Simulation summary

1. cubic K3ScF6 (Fm-3m): GGA-PBEsol volumetric mass density 2.578 g/cc, mean nearest-neighbour (NN) spacing 2.281 Å, unit cell dimension a 8.929 Å, average nearest-neighbor distance at the 6-coordinate Sc site 2.003 Å
2. cadmium mercury telluride (CdHgTe2) (P-4m2, tetragonal), 3 GPa: HSE06 hybrid DFT calculated lowest direct bandgap 0.809 eV
3. ruthenium nickel silicide (RuNi3Si8) (Cmmm, orthorhombic): r2SCAN meta-GGA density of states N(E) averaged over approximately EF ± 0.4 eV 0.209 states/eV per atom
4. magnesium zinc selenide (MgZnSe2) (R3m, rhombohedral): HSE06@PBE calculated lowest direct bandgap 2.639 eV
5. NbWS2Se2, sheet, -1.6% biaxial strain in its plane: GFN1-xTB (tight binding) density of states N(E) averaged over approximately EF ± 0.2 eV 0.702 states/eV per atom, strain energy Es 4.257 meV per atom, mean in-plane 2D stress (positive = tensile) -1.576 N/m
6. zirconium platinum germanide (ZrPtGe) (F-43m, cubic), 6 GPa: DFT-LDA volume per atom 18 A^3/atom; vs lab value: ZrPtGe (Pnma) at ambient pressure: volume = 16.91 Å³/atom (295 K, diffraction)
7. tantalum molybdenum sulfide (TaMo3S8) (P-6m2, hexagonal), +4.5% strain applied along the [0001] axis: r2SCAN+D3(BJ) density of states N(E) averaged over approximately EF ± 0.4 eV 0.165 states/eV per atom, strain energy Es 4.790 meV per atom, tension-positive uniaxial stress 1.614 GPa
8. lithium magnesium zirconium oxide (Li2MgZrO4) (I-4m2, tetragonal), +0.8% strain applied along the [001] axis: rigid-ion Morse (force field) strain energy Es 0.172 meV per atom, tension-positive uniaxial stress 0.683 GPa